Computed values

At the a hybrid's calculation of manganese's light (HSE06 ΔSCF on r2SCAN+U's structure, scaled to measurement) level, rhombohedral InAlO3 (space group R3c, #161) shows a Mn⁴⁺ ²E emission energy of 1.82 eV.

At the a hybrid's calculation of manganese's light (HSE06 ΔSCF on r2SCAN+U's structure, scaled to measurement) level, jadeite (NaAlSi2O6) (space group C2/c) shows a Mn⁴⁺ ²E emission energy of 1.81 eV.